First-principles data

At the GGA-PBEsol level, TiNbCN (space group Cm) shows a volume per atom of 10 A^3/atom.
According to GFN1-xTB (tight binding), Pt (space group Fm-3m) has a volume per atom of 17 A^3/atom. As measured, it has a volume of 15.08 Å³/atom (diffraction).
At the DFT-LDA level, ordered Zr0.5Ti0.5SeTe (space group P2/m) (biaxially strained by -0.8% in the (001) plane) shows a volume per atom of 24 A^3/atom.
At the SevenNet-l3i5 (machine-learned potential) level, BaRuBi2 (space group I4/mmm) shows a volume per atom of 32 A^3/atom.
At the SevenNet-0+D3(BJ) (machine-learned potential) level, ordered HgCl0.5I0.5 (space group I4mm) shows a volume per atom of 31 A^3/atom.
At the GGA-PBEsol level, Ca3Au8 (space group Im-3m) shows a volume per atom of 22 A^3/atom.
According to r2SCAN+rVV10, platinum disulfide (PtS2) (space group P-3m1) (remark: doubtful: it relaxed to a cell whose proportions differ from the given one's by over 8%) has a volume per atom of 19 A^3/atom. In the lab, it shows a volume of 18.26 Å³/atom (diffraction).
At the GFN1-xTB (tight binding) level, rock-salt lead selenide (space group Fm-3m) (biaxially strained by +1.6% in the (110) plane) shows a volume per atom of 26 A^3/atom. In the lab, unstrained PbSe (Fm-3m) shows a volume of 28.71 Å³/atom (diffraction).
According to GFN1-xTB (tight binding), AlB3N4 (space group Imm2) (remark: doubtful: it relaxed to a cell whose proportions differ from the given one's by over 8%) has a volume per atom of 12 A^3/atom.
At the PET-OMat-S (machine-learned potential) level, CoNiCu (space group P3m1) (biaxially strained by +1.5% in the (10-10) plane) shows a volume per atom of 11 A^3/atom.
According to MACE-MPA-0 (machine-learned potential), Cd3HgS2Se2 (space group Pmm2) (-1.5% biaxial strain in the (100) plane) has a volume per atom of 28 A^3/atom.
At the MACE-MPA-0 (machine-learned potential) level, InGa2Al3N6 (space group Cm) (at 8 GPa) shows a volume per atom of 11 A^3/atom.